Calculated properties

Q: What does HSE06+D3(BJ) give for Ca₂PbBr₆ in C2/m ((001) biaxial strain, ε = +1.2%) (remark: without LO-TO splitting)?
A: The ω_max(Γ) is 230 1/cm.

Q: What does PBEsol give for Ba₂CuSi in R3m (fixed Ba₂PtSi cell)?
A: The ab-plane electron-phonon resistivity at room temperature is 76.44 μΩ·cm, the c-axis ρe-ph at room temperature is 107.8 μΩ·cm, the electron-phonon coupling strength λ is 0.573 and the mean free path of electrons at room temperature is 4.213 nm.

Task: estimate the r²SCAN result for MnPd2In in Fm-3m (-1.5% biaxial strain in the (001) plane).
Answer: lowest q = 0 optical phonon frequency ν_opt (minus sign if imaginary) 105.6 1/cm

Q: What does SevenNet-0 (machine-learned potential) give for Cs₂Rb₂OI₂ in I4/mmm?
A: The V/N is 44.5 Å^3/atom.

When AgGaSe2 (I-42d) at ambient pressure is measured, the band gap is 1.83 eV.
Q: What does B3PW91 give for chalcopyrite silver gallium selenide (under 1.5 GPa pressure)?
A: The calculated direct gap Eg,dir is 1.696 eV.

Q: What does optB88-vdW give for YAg₄Al in F4̄3m (fixed YAg₄In cell) (remark: doubtful: the average over energy may be far from the value at the Fermi level itself, and can even change the other way)?
A: The DOS within ~0.2 eV of EF is 0.205 states/eV per atom.

Q: What does r²SCAN give for Sr₈RuIr₃ in Pm3̄m (uniaxial [111] strain of -1%)?
A: The V/N is 31.3 Å^3/atom.

Task: estimate the r²SCAN result for Al3N2P in I-4m2.
Answer: mass density 2.939 g/cm3, mean distance to the closest neighbouring atom 2.001 Å, lattice parameter a 3.375 Å, c-axis lattice parameter 13.88 Å and average Al-site bond length (4 nearest neighbors) 2.056 Å

Task: estimate the r²SCAN result for Al₂Ru in Pmmm.
Answer: V/N 13.9 Å^3/atom

Task: estimate the r2SCAN+D3(BJ) result for TaV₅ in C2/m.
Answer: DOS within ~0.4 eV of EF 1.507 states/eV per atom

Q: What does LDA give for RbMgAs₃O₆ in R3?
A: The V/N is 17.4 Å^3/atom.

Task: estimate the PBEsol result for Ba₄GeP in P4/mmm.
Answer: in-plane ρ0 × λ (⊥ c) 33.39 10⁻¹⁶ Ω m², ρλ product along [001] 34.44 10⁻¹⁶ Ω m², isotropic Poisson ratio (VRH) 0.338, longitudinal wave velocity of the polycrystalline aggregate 2.924 km/s, shear sound speed (polycrystalline) 1.448 km/s and θD from elastic constants 143.7 K

Q: What does r²SCAN give for ordered Mg₀.₅Cd₀.₅S in R3m (under 6 GPa pressure)?
A: The relative volume change is -7.977 %.

Q: What does SevenNet-l3i5 (machine-learned potential) give for Ni₃CuSn₂ in P6/mmm?
A: The bulk modulus B0 is 120 GPa.

Task: estimate the r²SCAN result for lithium triniobate in Cm (under 4 GPa pressure).
Answer: lattice parameter a 12.83 Å, cell length b 3.813 Å, c-axis lattice parameter 6.657 Å, mass density 4.434 g/cm3, mean distance to the closest neighbouring atom 1.866 Å and shortest Li–X distance (X in the first shell) 1.839 Å

Q: What does PBEsol give for HfPdAgGa in F4̄3m?
A: The V/N is 16.5 Å^3/atom.

When SiS2 (I-42d) is measured, the volume is 21.34 Å³/atom (diffraction).
Task: estimate the LDA result for SiS2 in Pnnm.
Answer: V/N 16.2 Å^3/atom

In the lab, SiO2 (amorphous, fused silica) shows a band gap of 9.0 eV (298 K).
Task: estimate the HSE06 result for coesite (silica).
Answer: calculated Eg 7.73 eV

Task: estimate the SevenNet-l3i5 (machine-learned potential) result for K₂Na₂ThS₄ in C2/m.
Answer: ΔHf -1.51 eV per atom

Q: What does r²SCAN give for Sr₂CuSi in R3m (fixed Sr₂CuGa cell) (remark: doubtful)?
A: The mean Fermi velocity ⟨vF⟩ is 3.232 10⁵ m/s.

Task: estimate the optB88-vdW result for NiSiGe in F4̄3m.
Answer: V/N 15.0 Å^3/atom

Q: What does HISS give for CsRb2NbSe3Te in Cm (+3% uniaxial strain along [010], other dimensions held)?
A: The lowest q = 0 optical phonon frequency ν_opt (minus sign if imaginary) is 23.42 1/cm.

Task: estimate the r²SCAN result for ordered MgSe₀.₅Te₀.₅ in P4/mmm.
Answer: lowest q = 0 optical phonon frequency ν_opt (minus sign if imaginary) 37.23 1/cm

Q: What does PBEsol give for Rb3LaCl6 in R-3?
A: The ΔHf is -2.20 eV per atom.